Computed values

Compound & Space group & Case & Theory & Calculated electronic band gap [eV] & expt. \\
\hline
wurtzite CdTe & P63mc & (10-10) surface, 11.9 Å film & LDA & 1.11 & CdTe (P63mc): band gap 1.47 eV (film, UV-Vis absorption) \\